First-principles data

vdW-DF-cx predicts that ordered Cd<sub>0.5</sub>Zn<sub>0.5</sub>SnO<sub>3</sub> (R3) (remark: doubtful: it includes the strain energy of another functional's geometry) has an E<sub>form</sub> of -1.59 eV per atom.
PET-OMat-S (machine-learned potential) gives ordered Mg<sub>0.25</sub>Cd<sub>0.25</sub>Zn<sub>0.5</sub>S (P3m1) (P3m1 order with 20% unlike pairs) an atomic volume of 22.4 A^3/atom.
LDA predicts that LiMoPO<sub>5</sub> (Pnma) has a distance from Mo to its farthest first-shell neighbor of 2.097 Å.
PBEsol gives GeSi3 (P3m1) (+3% biaxial strain in the (0001) plane) (remark: doubtful: the gap is so narrow that the bands may be inverted) an electron band mass of 0.13 m₀.
Experiment gives BN (hexagonal, AA' stacking, P63/mmc) a highest zone-centre phonon of 1367 cm⁻¹ (infrared spectroscopy). LDA gives boron nitride (BN) (P-6m2) (remark: without LO-TO splitting) a highest phonon wavenumber at q = 0 (without LO–TO splitting) of 1393 cm-1.
PBEsol gives LiAg<sub>3</sub>Pd<sub>2</sub>H<sub>4</sub> (Amm2) an average DOS within approximately ±0.2 eV of the Fermi level of 0.144 states/eV per atom.
r2SCAN gives Ti<sub>12</sub>In<sub>2</sub>GaSn (P-6m2) an atomic volume of 17.5 A^3/atom.
PBEsol gives BeVMn (Ama2) (+0.5% biaxial strain in the (001) plane) an average DOS within approximately ±0.4 eV of the Fermi level of 0.853 states/eV per atom, a strain energy E<sub>s</sub> of 0.635 meV/atom and an avg. in-plane stress (+ = tension) of 2.041 GPa.
PBE+D3(BJ) predicts that MgB2H8 (P-3m1) has a lowest q = 0 optical phonon frequency ν<sub>opt</sub> (minus sign if imaginary) of -324.0 cm-1, a mean clamped-ion dielectric constant of 2.702, a mean long-wavelength refractive index of 1.644 and an optical anisotropy Δn (n<sub>e</sub> − n<sub>o</sub>) of -0.043.
HSE06@PBE predicts that ordered Mg<sub>0.5</sub>Zn<sub>0.5</sub>Se (R3m) (+0.5% uniaxial strain along [11-20]) has a theoretical electronic band gap of 2.62 eV.
rSCAN predicts that ordered In<sub>0.8</sub>Ga<sub>0.2</sub>P<sub>0.4</sub>As<sub>0.6</sub> (R3m) (remark: doubtful: it includes the strain energy of another functional's geometry) has an E<sub>form</sub> of -0.36 eV per atom.
r2SCAN gives TiHfCN (P4/mmm) an average DOS within approximately ±0.2 eV of the Fermi level of 0.295 states/eV per atom, a mean magnitude of the group velocity on the Fermi surface of 6.675 10⁵ m/s, a Voigt–Reuss–Hill shear modulus of 206.1 GPa, a VRH Young's modulus of 490.0 GPa, an elastic modulus C<sub>11</sub> of 510.0 GPa and an elastic modulus C<sub>12</sub> of 132.9 GPa.
MACE-MPA-0 (machine-learned potential) predicts that AgCu<sub>11</sub>Al<sub>4</sub> (P-4m2) (at 9 GPa) has an atomic volume of 12.1 A^3/atom.
PBE gives YFe<sub>2</sub>B<sub>2</sub> (I4/mmm) (-1.5% biaxial strain in the (100) plane) a magnetic moment per atom of 0.26 μB per atom.
PET-OMat-S (machine-learned potential) gives La<sub>3</sub>NbO<sub>7</sub> (Cmcm) (-3.6% biaxial strain in the (001) plane, other dimensions held) a strain energy E<sub>s</sub> of 37.99 meV/atom and an avg. in-plane stress (+ = tension) of -12.09 GPa.
PBEsol predicts that YGa<sub>2</sub>AlN<sub>4</sub> (Pm) (-2.4% biaxial strain in the (001) plane) has a theoretical electronic band gap of 1.77 eV.
PBE gives Pb<sub>4</sub>Sn<sub>2</sub>Nb<sub>2</sub>O<sub>13</sub> (Imm2) a reciprocal of the direction-averaged inverse hole effective mass of 1.108 m₀.
r2SCAN gives ThCr2Si2-type BaRh2As2 (I4/mmm) (+2% uniaxial strain along [100], other dimensions held) an average DOS within approximately ±0.2 eV of the Fermi level of 0.723 states/eV per atom, a strain energy E<sub>s</sub> of 3.989 meV/atom and a σ (uniaxial, tension positive) of 2.885 GPa.
GFN1-xTB (tight binding) gives ordered Sn<sub>0.125</sub>Si<sub>0.375</sub>Ge<sub>0.5</sub> (Cm) a relative energy vs. the Cm ordering with 33% heteroatomic pairs of 13.10 meV/atom.
PBE gives SnHfO4 (Cmmm) a lowest q = 0 optical phonon frequency ν<sub>opt</sub> (minus sign if imaginary) of 117.2 cm-1.
r2SCAN gives ordered Cd<sub>0.25</sub>Mg<sub>0.75</sub>S<sub>0.75</sub>Te<sub>0.25</sub> (P3m1) an atomic volume of 25.8 A^3/atom.
PBEsol gives K<sub>2</sub>BaSnO<sub>4</sub> (C2/m) (+2.4% biaxial strain in the (100) plane) a lattice parameter a of 12.25 Å, a unit cell dimension b of 3.529 Å, a unit-cell parameter c of 6.638 Å, a theoretical density of 4.651 g/cm³, a mean distance to the closest neighbouring atom of 2.318 Å and a minimum first-shell distance around Sn of 2.058 Å.
PBEsol gives LaCN<sub>2</sub>Cl (P2<sub>1</sub>/m) (+1.5% biaxial strain in the (001) plane) a strain energy E<sub>s</sub> of 4.036 meV/atom and an avg. in-plane stress (+ = tension) of 2.840 GPa.
MACE-MPA-0 (machine-learned potential) gives φ-AgIn<sub>2</sub> (I4/mcm) (+3.6% biaxial strain in the (100) plane, other dimensions held) a strain energy E<sub>s</sub> of 15.47 meV/atom and an avg. in-plane stress (+ = tension) of 2.630 GPa.
Measurements on unstrained Sr2RuO4 (I4/mmm) find a volume of 13.64 Å³/atom (diffraction). MACE-MPA-0 (machine-learned potential) gives layered perovskite distrontium ruthenate (I4/mmm) (-1.6% biaxial strain in the (001) plane) an atomic volume of 13.8 A^3/atom.
PET-OMAD-S (machine-learned potential) gives ordered Ga<sub>0.5</sub>Al<sub>0.5</sub>Sb (P3m1) (-1.5% biaxial strain in the (10-10) plane) an atomic volume of 28.3 A^3/atom.
PBEsol predicts that CsAu<sub>3</sub>Se<sub>2</sub> (P-3m1) (-1.5% biaxial strain in the (10-10) plane) has a strain energy E<sub>s</sub> of 0.630 meV/atom and an avg. in-plane stress (+ = tension) of -0.237 GPa.
As measured, unstrained AlN (2H, P63mc) has a static permittivity of 8.5. PBE predicts that wurtzite aluminum nitride (-2.25% uniaxial strain along [11-20], other dimensions held) has an ε<sub>s</sub> of 8.5.
PBE+D3 gives chalcopyrite zinc germanium arsenide a bulk modulus K of 70 GPa.
PBEsol predicts that Sr3Ru2S7 (C2/m) (at 1 GPa) has a lattice parameter a of 6.158 Å, a unit cell dimension b of 6.268 Å, a unit-cell parameter c of 13.07 Å, a theoretical density of 4.653 g/cm³, a mean distance to the closest neighbouring atom of 2.474 Å and an average distance from the Ru site to its 6 nearest neighbors of 2.385 Å.
LDA predicts that BaSrW2O8 (I-4) has an atomic volume of 14.9 A^3/atom.
PET-OMAD-S (machine-learned potential) predicts that LiPtIn<sub>2</sub> (Fm-3m) has a bulk modulus K of 94 GPa.